A15 AuTa3, biaxial ε_∥ = +1.5%, (001) plane
functional: DFT-PBEsol
volume: 17.7 Å^3/atom
experimental value: unstrained AuTa3 (Pm-3n): volume = 17.78 Å³/atom (diffraction)

tetragonal ordered SrTi0.5Zr0.5O3 in P4/mmm, No. 123
functional: MACE-MPA-0 (machine-learned potential)
volume: 13.5 Å^3/atom

monoclinic BiGaS3 in P2_1/m, No. 11
functional: PET-OMat-S (machine-learned potential)
wavenumber of the lowest-lying optical phonon at the Brillouin zone centre (negative if imaginary): 32.56 cm⁻¹

BiITe, free-standing 2D crystal, biaxial strain ε_∥ = -1%
functional: HSE03
computed lowest direct bandgap: 2.395 eV

rock-salt HfN in Fm-3m
functional: RPBE
remark: without LO-TO splitting
highest optical phonon frequency at Γ: 474 cm⁻¹

rhombohedral C2ScTi in R-3m, No. 166
functional: SevenNet-l3i5 (machine-learned potential)
volume: 11.4 Å^3/atom

La2YScO6 in Pm
functional: MS2
computed lowest direct bandgap: 3.731 eV

SrSnO3 in P4/mmm, on the lattice of SrTiO3
functional: DFT-PBEsol
remark: without LO-TO splitting
highest optical phonon frequency at Γ: 898 cm⁻¹